trigonal ordered Ga0.5Al0.5N (space group P3m1), +1.6% biaxial strain parallel to (0001), zero out-of-plane strain by HSE06@PBE → computed band gap 3.73 eV
orthorhombic WO3 (tungstia) (space group Cmcm) by PBE+D3(BJ) → computed band gap 0.71 eV [measured: WO3 (P21/c): band gap = 2.6 eV]
tetragonal Ge2SiN4 (space group I-42d), -3% [100] uniaxial strain by HSE06@PBE → computed band gap 3.94 eV
PbSb2O6-type SrSb2O6 (space group P-31m), -1% uniaxial strain along [0001] by DFT-LDA → computed band gap 2.82 eV [measured: unstrained SrSb2O6 (P-31m): band gap = 5.0 eV (powder, optical)]
hexagonal NaBeAs (space group P63/mmc), relaxed from P63mc by HSE06@PBE → computed band gap 2.01 eV
2H-WSe2 (space group P63/mmc), +3.6% biaxial strain in the (0001) plane, other dimensions held by HSE06@PBE → computed band gap 1.25 eV [measured: unstrained WSe2 (2H, P63/mmc): band gap = 1.2 eV]
orthorhombic TiSi (titanium monosilicide) (space group Cmmm), +3% equibiaxial strain in (100) by vdW-DF2 → computed band gap 0.00 eV [measured: unstrained TiSi (Pnma): band gap = 0 eV (metallic, no gap)]
HfSnO4 (space group Cmmm) by PBE0@PBE → computed band gap 5.11 eV
monoclinic HfO2 (space group P21/c) by mBJ → computed band gap 5.61 eV [measured: band gap = 5.7 eV (monoclinic)]
Cu3Sn (space group Pmmn) by PBE+SOC → computed band gap 0.00 eV [measured: Cu3Sn (Cmcm): band gap = 0 eV (metallic, no gap)]
wurtzite zinc monosulfide (space group P63mc) by HSE06 hybrid DFT → computed band gap 3.54 eV [measured: band gap = 3.91 eV (2H, 2 K, gap at Gamma)]
orthorhombic ordered InTe0.5S0.5 (space group Ima2) by r2SCAN meta-GGA → computed band gap 0.00 eV
wurtzite GaN (space group P63mc), +1% biaxial strain in the (0001) plane by HSE06@PBE → computed band gap 3.09 eV [measured: unstrained GaN (P63mc): band gap = 3.5 eV (bulk)]
trigonal ordered Sn0.2Si0.8C (space group P3m1), +1.6% equibiaxial strain in (0001) by PBE0@PBE → computed band gap 2.27 eV
hexagonal Ti5Sn3 (space group P63/mcm) by PW91 → computed band gap 0.00 eV
rhombohedral CsMgCl3 (caesium magnesium chloride) (space group R-3m) by SCAN → computed band gap 5.97 eV [measured: CsMgCl3 (P63/mmc): band gap = 8.5 eV]